Calculated properties

According to r2SCAN, tetragonal MgWO4 [I41/a] has an energy of formation of -2.54 eV/atom. In the lab, MgWO4 (P2/c) shows a formation enthalpy of -345.2 kcal/mol, or -2.495 eV/atom (298 K). According to r2SCAN, orthorhombic ScZr2AgCu2Al3 [Amm2] has an electron-phonon coupling constant λ of 0.387 and an electrons' mean free path at 300 K of 4.129 nm. According to r2SCAN+rVV10, Al4NP2Bi [Pmm2] has a density of states within about 0.2 eV of the Fermi level of 0.247 states/eV per atom. According to r2SCAN+SOC, orthorhombic Sc4Sb3Se [Pmm2] has a volume of 24.7 Å³/atom. At the PBEsol level, Rb3Li2I5 [Immm] shows a volume of 36.9 Å³/atom. According to r2SCAN, tetragonal MnCo2Pd [P4mm] (remark: doubtful: it relaxed to a cell whose proportions differ from the given one's by over 8%) has an elastic constant C12 of 132.5 GPa, an elastic constant C13 of 138.0 GPa, an elastic constant C33 of 200.6 GPa, an elastic constant C44 of 109.4 GPa, a largest spin moment on one atom of 3.890 μB and a Poisson's ratio (Hill average) of 0.322. At the MS0 level, cubic La2CuSi [Fm-3m] shows a volume of 24.7 Å³/atom. At the r2SCAN level, Ge5S2Te3 [Cm] shows an energy of formation of -0.08 eV/atom. According to PET-OMat-S+D3(BJ) (machine-learned potential), rhombohedral BaIn2P2 [R-3m] has a volume of 27.7 Å³/atom. In the lab, BaIn2P2 (P21/m) shows a volume of 26.92 Å³/atom (90 K, diffraction). According to SevenNet-0 (machine-learned potential), monoclinic LiAuP2 [C2/m] has a bulk modulus of 31 GPa. At the PBEsol level, orthorhombic CaAl2Se3S [Ccc2] shows a longitudinal speed of sound in a polycrystal of 4.240 km/s, a transverse speed of sound in a polycrystal of 2.350 km/s and an elastic Debye temperature of 271.5 K. At the r2SCAN level, tetragonal ZnPbP2 [I-42d] shows an energy of formation of -0.09 eV/atom. At the PBEsol level, trigonal InGa3Al4N8 [P3m1] (remark: without LO-TO splitting) shows a top optical phonon of 817 cm-1. According to HISS+SOC, trigonal Te4As3PCl4 [P3m1] (remark: doubtful: it includes the strain energy of another functional's geometry) has an energy of mixing from TeAsCl and TePCl in the P3m1 structure of -6.685 meV/atom. At the revTPSS level, cubic Mg4HfGeO8 [F-43m] (remark: doubtful) shows a hole mass (harmonic mean over directions) of 2.742 m_e. At the PBEsol level, orthorhombic Ti2VAu [Ama2] shows a bulk modulus of 172 GPa.